formula & symmetry & system & expt. & theory & remark & result \\
\hline
half-Heusler BiNiY & - & - & a = 6.408 Å (powder XRD) & PBEsol & - & unit cell dimension a 6.389 angstrom \\
Mg2Cd2HgTeSe4 & C2 & (100) surface, 14.5 Å film & - & PBEsol & doubtful: the cells may differ in a second way, such as a distortion that only some of them made, so their differences needn't come from the stated change & theoretical band gap E$_g$ 0.92 eV \\
face-centered cubic zinc & - & - & - & r²SCAN & - & DOS near E$_F$ (about ±0.4 eV) 0.297 states/eV per atom \\
rhombohedral Co$_{12}$IrFe & No. 148 & - & - & PBEsol & - & enthalpy of formation 0.03 eV/atom \\
tantalum carbide (TaC) & - & (110) thin film, ~9 Å thick & - & PBEsol & - & DOS near E$_F$ (about ±0.2 eV) 0.368 states/eV per atom \\
quartz-type germanium dioxide & - & - & band gap = 6.6 eV (hexagonal, quartz type) & HSE06@PBE & - & theoretical band gap E$_g$ 5.05 eV \\
Hf2Pt2Se7S & - & sheet & - & PBEsol & doubtful & conduction band minimum below the vacuum level 4.69 eV \\
InGaAl2Se6 & P1 & - & - & mBJ & - & theoretical widest gap in the density of states around E$_F$ 2.119 eV; theoretical energy gap between occupied and unoccupied states 2.119 eV \\
alpha-germanium selenide & No. 62 & - & formation enthalpy = -0.26066 eV/atom (298.15 K) & optB88-vdW & doubtful: it includes the strain energy of another functional's geometry & enthalpy of formation -0.26 eV/atom \\
ZrPtGe2 & Pmn21 & (100) surface, 8.2 Å film & - & PBEsol & - & DOS near E$_F$ (about ±0.2 eV) 0.531 states/eV per atom \\
GeSi2C2Sn & P3m1 & (11-20) surface, 3.5 Å film & - & PBEsol & - & specific surface energy 0.91 J m-2 \\
rhombohedral Ge$_3$Si$_3$N$_8$ & No. 146 & neutral hydrogen in an interstitial position, supercell size: 28 atoms & - & PBE+D3(BJ) & - & theoretical widest gap in the density of states around E$_F$ 2.893 eV; theoretical energy gap between occupied and unoccupied states 0.000 eV \\
trigonal Al$_2$PSb & No. 156 & (11$\bar{2}$0) facet, t$_{film}$ = 4.1 Å & - & HSE06@PBE & - & theoretical lowest direct band-gap energy E$_{dir}$ 2.494 eV \\
trigonal MoNbN$_2$ & No. 156 & neutral nitrogen vacancy (site 1 of 4), supercell size: 32 atoms & - & r²SCAN & - & DOS near E$_F$ (about ±0.4 eV) 0.343 states/eV per atom \\
tetragonal NiRuSi$_4$ & No. 123 & ruthenium-site platinum, site fraction 1/4 & - & r²SCAN & doubtful: it includes the strain energy of another functional's geometry & substitutional energy -0.58 eV \\
cubic AlAg$_2$Sc & No. 225 & - & volume = 17.68 Å³/atom (diffraction) & MACE-MPA-0 (machine-learned potential) & - & volume 18.1 Å3/atom \\
triclinic Zn$_4$Cd$_8$Se$_5$S$_3$Te$_4$ & No. 1 & - & - & PBEsol & - & volumetric mass density 5.532 g/cc; avg. NN distance r$_{NN}$ 2.516 angstrom; unit cell dimension a 8.099 angstrom; cell length b 8.502 angstrom; cell parameter along the c axis 10.99 angstrom; average bond length from Se to its 4 closest atoms 2.575 angstrom \\
trigonal Al$_2$GaP$_3$ & No. 156 & (11$\bar{2}$0) facet, t$_{film}$ = 3.9 Å & - & PBEsol & - & theoretical lowest direct band-gap energy E$_{dir}$ 2.159 eV \\
TaNO & C2/m & (001) surface, 12.8 Å film & - & PBEsol & - & conduction band minimum below the vacuum level 4.47 eV \\
rhombohedral NbTaLi$_2$O$_6$ & No. 146 & neutral niobium vacancy, 40 atoms per supercell, pure elements as reference & - & LDA & doubtful: it includes the strain energy of another functional's geometry & defect formation energy 18.52 eV \\
tetragonal GaBP$_2$ & No. 115 & - & - & LDA (VWN) & - & theoretical band gap E$_g$ 0.21 eV \\
Lu2VAsS8 & I-4m2 & - & - & vdW-DF-C09 & - & CBM effective mass 0.44 m_0 \\
hexagonal CuCo & No. 187 & - & - & PBE & - & lowest q = 0 optical phonon frequency ν$_{opt}$ (minus sign if imaginary) 114.3 cm-1 \\
In4Sb3P & P-43m & - & - & MACE-MPA-0+D3(BJ) (machine-learned potential) & - & longitudinal sound speed in the polycrystalline material 3.606 km/s; v$_t$ (polycrystal) 1.779 km/s; Debye temperature Θ$_D$ from the average sound velocity 186.7 K \\